According to DFT-PBE, Pb2RuSnO6 [#123] (remark: doubtful) has a total magnetic moment per atom of 0.1 Bohr magnetons per atom.
At the PBE+D3(BJ) level, wurtzite cadmium selenide (under biaxial strain of -1.2% in the (0001) plane) shows a directionally averaged hole effective mass (harmonic mean) of 0.188 m0, an energy difference ΔE with respect to the unstrained lattice of 2.197 meV atom⁻¹ and an average in-plane stress (σ_xx + σ_yy)/2 (tensile > 0) of -0.965 GPa. Measurements on unstrained CdSe (P63mc) find a hole mass of 0.6 m_e (density-of-states).
According to SevenNet-l3i5 (machine-learned potential), Sn2ScTaO6 [#123] has a wavenumber of the lowest-lying optical phonon at the Brillouin zone centre (negative if imaginary) of -188.2 cm^-1.
At the DFT-PBEsol level, Cd3SeTe2 [#5] (under biaxial strain of +3% in the (001) plane) shows a unit-cell edge length a of 7.769 Å, a unit-cell parameter b of 4.631 Å, a c of 9.741 Å, a density ρ of 6.362 g/cc, an average nearest-neighbour interatomic distance of 2.772 Å and a minimum distance from Te to its nearest neighbors of 2.831 Å.
At the HSE06@PBE level, Ga6AlN7 [#12] (under biaxial strain of -0.5% in the (100) plane) shows a theoretical minimum direct band gap of 2.058 eV.
According to DFT-r2SCAN, Rb4Pd3Ni3S8 [C2] (-1% biaxial strain in the (001) plane) has an electron effective mass of 1.12 m0.
At the vdW-DF-cx level, ordered Hf0.5Ti0.5TaO4 [#21] shows a total magnetic moment per atom of 0.1 Bohr magnetons per atom.
According to DFT-r2SCAN, Li8GeO6 [#185] has a volume of 9 A^3/atom. Experimentally, it has a volume of 9.37 Å³/atom (diffraction).